Computed values

Within hybrid DFT (HSE06), trigonal In6AsP5 (P31m) (+3% shear strain between [11-20] and [1-100]) is found to have a theoretical direct band gap of 1.188 eV, an energy relative to the unstrained structure of 2.500 meV atom⁻¹ and a shear stress σ_s of 1.025 GPa.
chalcopyrite cadmium germanium diarsenide (at 2 GPa) was studied in HSE12s, where its theoretical direct band gap equals 0.750 eV. When CdGeAs2 (I-42d) at ambient pressure is measured, the band gap is 0.53 eV.
Within LC-ωPBE, rhombohedral TlHF2 (R-3m) is found to have a theoretical direct band gap of 10.77 eV.
tetragonal calcium acetylide (I4/mmm) (at 2 GPa) was studied in GW (G0W0 from PBE), where its theoretical direct band gap equals 4.029 eV.
Within TPSS, a sheet of Sb2S3 is found to have a theoretical direct band gap of 1.615 eV.
Within DD-r²SCANH, CSe2 (Cmce) (at 6 GPa) is found to have a theoretical direct band gap of 1.852 eV.
hexagonal TlYbS2 (P63/mmc) (on the lattice of CsYbS2) was studied in DD-PBE0 (remark: 4f levels left out), where its theoretical direct band gap equals 2.892 eV.
Within HISS, triclinic C8H26B2N4 (P-1) is found to have a theoretical direct band gap of 6.170 eV.
Within MS2, MgIn2SnO6 (P-6m2) is found to have a theoretical direct band gap of 0.600 eV.
Ga2Se3 (Pnma) was studied in r²SCAN+rVV10, where its theoretical direct band gap equals 1.546 eV. Experimentally, Ga2Se3 (α, sphalerite, F-43m) has a smallest direct gap of 2.1 eV.
Within hybrid DFT (HSE06), trigonal Ti2SnPtS8 (P3m1) (-1.6% biaxial strain in the (0001) plane) is found to have a theoretical direct band gap of 1.233 eV.
trigonal Mg3Zn3Se5Te (P3m1) (on the lattice of Cd3Zn3Se5Te) was studied in hybrid DFT (HSE06), where its theoretical direct band gap equals 1.659 eV and its median energy of optical transitions equals 6.279 eV.
Within evGW0@r²SCAN, K4Na2SbBi (P-6m2) (-3.6% uniaxial strain along [1-100]) is found to have a theoretical direct band gap of 0.834 eV.
Within B3LYP, triclinic SbPTe2S4 (P1) (on the lattice of AsPTe2S4) is found to have a theoretical direct band gap of 1.943 eV.
Within TASK, chalcostibite copper antimony disulphide (Pnma) (-3.6% uniaxial strain along [010]) is found to have a theoretical direct band gap of 1.653 eV. As measured, unstrained CuSbS2 (Pnma) has a smallest direct gap of 1.6 eV (300 K, optical absorption).
orthorhombic strontium pyroniobate (Cmc21) (-4.5% biaxial strain in the (001) plane) was studied in TASK, where its theoretical direct band gap equals 4.241 eV. In the lab, Sr2Nb2O7 (Cmc21) shows an optical gap of 3.87 eV (at an unstated temperature, by diffuse reflectance, on a powder).
Sn2Si5C (I-4) (+1.2% biaxial strain in the (001) plane) was studied in hybrid DFT (HSE06), where its theoretical direct band gap equals 0.841 eV.
Be2STe (I-42d) was studied in hybrid DFT (HSE06), where its theoretical direct band gap equals 2.964 eV and its orientationally averaged effective hole mass (harmonic average) equals 0.542 mₑ.
Within DFT (r2SCAN), monoclinic LiLu2NbO6 (P21/c) (on the lattice of LiLa2NbO6) is found to have a theoretical direct band gap of 3.994 eV.
Within r²SCANh, monoclinic ordered In0.6Ga0.4As (C2) (+2.4% biaxial strain in the (100) plane) is found to have a theoretical direct band gap of 0.484 eV.
monoclinic PbAg2GeS3Se (P21) was studied in B1WC, where its theoretical direct band gap equals 1.897 eV.
Within DFT (r2SCAN), Ga2Al4P3Sb3 (P-4m2) (-1.2% biaxial strain in the (001) plane) is found to have a theoretical direct band gap of 0.801 eV.
Within AM05, rhombohedral MgSc2HfO6 (R3) is found to have a theoretical direct band gap of 4.668 eV.
In2TeSe (P3m1) was studied in evGW0@r²SCAN, where its theoretical direct band gap equals 1.013 eV.